Simulation summary

1. tetragonal Li2MnCoP2 (P-4m2, tetragonal), +1% biaxial strain in (001), no Poisson relaxation: MACE-MPA-0 (machine-learned potential) (remark: without LO-TO splitting) highest-frequency Γ mode without LO–TO splitting 348 cm^-1
2. Zn2Sn2C3 (R3m): GGA-PBE near-Fermi-level density of states (DOS, window half-width ≈ 0.2 eV) 0.151 states/eV per atom
3. trigonal ordered ZnSe0.5Te0.5 (P3m1, trigonal): HSE06@PBE computed minimum direct energy gap 1.362 eV; vs measured: ZnSe0.5Te0.5 (alloy, F-43m): band gap 2.3 eV
4. trigonal La2Au2GeIn (P3m1, trigonal), uniaxial strain ε = +2% along [1-100]: PET-OMat-S (machine-learned potential) E(ε) − E(0) 1.302 meV/atom, axial stress under uniaxial loading (tensile positive) 0.862 GPa
5. Fe5B2Si (I4/mcm), +0.75% uniaxial strain along [001]: GGA-PBE a-axis length 5.517 Å, lattice parameter c 10.41 Å, volumetric mass density 6.894 g cm⁻³, mean nearest-neighbour (NN) spacing 2.108 Å, distance from iron to the closest atom in its first coordination shell 2.148 Å, first-shell Fe bond distance (max.) 2.603 Å; vs measured: unstrained Fe5B2Si (tetragonal Cr5B3 type, I4/mcm): a = 5.541, c = 10.339 Å (20 K, powder XRD)
6. NaAuRe2O8 (I-4), at 3 GPa: PET-OMAD-S (machine-learned potential) volume per atom 12.9 Å³ per atom
7. orthorhombic VSe (vanadium monoselenide) (Cmcm, orthorhombic), (001)-plane biaxial strain: +3%: PBE+U magnetic moment 0.00 μB/atom
8. MoSe2, sheet, +0.5% uniaxial strain along a shortest lattice vector: HSE03 CBM depth below vacuum 3.92 eV
9. tetragonal TiTaAl6 (P4/mmm, tetragonal), (001)-plane biaxial strain: +0.5%: GGA-PBE computed bandgap energy 0.00 eV
10. Au3InSn (P2/m), on the lattice of Au3InBi: GGA-PBEsol mean nearest-neighbour (NN) spacing 2.785 Å, mean bond length between the Sn site and its 11 nearest neighbours 3.150 Å
11. rhombohedral Hf2ZrS6 (R-3, rhombohedral), (0001)-plane biaxial strain: -1%: GW (G₀W₀@PBE) computed bandgap energy 1.48 eV
12. tetragonal AlNbO4 (aluminum niobate) (P-4m2, tetragonal): DFT-LDA (remark: without LO-TO splitting) highest-frequency Γ mode without LO–TO splitting 756 cm^-1